{"formula": "W2MoO9", "sg": "Cmmm", "xc": "GGA-PBE", "volume [Å³ per atom]": 15.3}
{"formula": "ordered Sn0.5Si0.5O2", "sg": "C2", "case": "at 4 GPa", "xc": "r²SCAN", "volume [Å³ per atom]": 15.1}
{"formula": "intermetallic Au2PdInSn4", "sg": "P2/m", "case": "-0.75% biaxial strain in the (001) plane", "xc": "r²SCAN", "volume [Å³ per atom]": 23.6}
{"formula": "WMo3N2", "sg": "Pmm2", "xc": "PET-OMAD-S (machine-learned potential)", "volume [Å³ per atom]": 11.9}
{"formula": "ordered Sn0.5Si0.25Ge0.25O2", "sg": "Pmmm", "case": "+0.5% uniaxial strain along [100]", "xc": "r²SCAN", "volume [Å³ per atom]": 10.5}
{"formula": "MgRh6P4 (magnesium rhodium phosphide)", "sg": "P-6m2", "case": "-1% biaxial strain in the (0001) plane", "xc": "r²SCAN", "volume [Å³ per atom]": 13.6, "measured": "unstrained MgRh6P4 (P-6m2): volume 13.69 Å³/atom (diffraction)"}
{"formula": "intermetallic Sc2V2PtCu", "sg": "P4/mmm", "xc": "PET-OMat-S (machine-learned potential)", "volume [Å³ per atom]": 16.7}
{"formula": "Y3Ni4Sn2Ge2 (yttrium nickel tin germanide)", "sg": "Immm", "xc": "GGA-PBE", "volume [Å³ per atom]": 18.4}
{"formula": "hexagonal close-packed Ni", "case": "spins alternating (0001) planes", "xc": "GGA-PBEsol", "volume [Å³ per atom]": 10.4, "measured": "Ni (Fm-3m): volume 10.94 Å³/atom (293 K, diffraction)"}
{"formula": "YAgO3 (yttrium silver oxide)", "sg": "P63cm", "xc": "r²SCAN+rVV10", "volume [Å³ per atom]": 13.6}
{"formula": "intermetallic Ca2AgSn", "sg": "Amm2", "case": "-2.4% uniaxial strain along [001]", "xc": "GGA-PBEsol", "volume [Å³ per atom]": 27.0}
{"formula": "HfSn3S8 (hafnium tin sulfide)", "sg": "R-3m", "xc": "PET-OMat-S (machine-learned potential)", "volume [Å³ per atom]": 24.2}
{"formula": "Hf3TiN4", "sg": "R-3m", "case": "+2.4% biaxial strain in the (10-10) plane", "xc": "GGA-PBE", "volume [Å³ per atom]": 11.5}
{"formula": "romarchite (OSn)", "xc": "DFT-LDA", "volume [Å³ per atom]": 16.9, "measured": "volume 17.46 Å³/atom (diffraction)"}
{"formula": "WMoO6", "sg": "Pmm2", "case": "-1.5% biaxial strain in the (001) plane", "xc": "GGA-PBEsol", "volume [Å³ per atom]": 13.7}
{"formula": "2H-AlP", "xc": "PBE+D3", "volume [Å³ per atom]": 20.6}
{"formula": "ordered AlSb0.75As0.25", "sg": "P-43m", "xc": "GGA-PBE", "volume [Å³ per atom]": 28.5}
{"formula": "intermetallic AuCu5Sn6", "sg": "P-3m1", "case": "+0.75% uniaxial strain along [0001]", "xc": "GGA-PBEsol", "volume [Å³ per atom]": 19.0}
{"formula": "cubic perovskite KNiF3", "sg": "Pm-3m", "case": "+2.4% uniaxial strain along [110]", "xc": "PET-OMat-S (machine-learned potential)", "volume [Å³ per atom]": 13.6}
{"formula": "Rb2S3", "sg": "Cmc21", "xc": "PET-OMat-S (machine-learned potential)", "volume [Å³ per atom]": 32.1, "measured": "volume 30.28 Å³/atom (diffraction)"}
{"formula": "C6GeSi5", "sg": "P31m", "xc": "GGA-PBE", "volume [Å³ per atom]": 10.8}
{"formula": "ordered Zr0.5Hf0.5O2", "sg": "P4/mmm", "xc": "MACE-MPA-0 (machine-learned potential)", "volume [Å³ per atom]": 11.2}
{"formula": "intermetallic FeCo2Pd5", "sg": "Pm", "xc": "MACE-MPA-0 (machine-learned potential)", "volume [Å³ per atom]": 14.1}
{"formula": "HfZr2NbO8 (hafnium zirconium niobium oxide)", "sg": "Pmm2", "case": "+3% uniaxial strain along [100]", "xc": "GGA-PBE", "volume [Å³ per atom]": 11.3}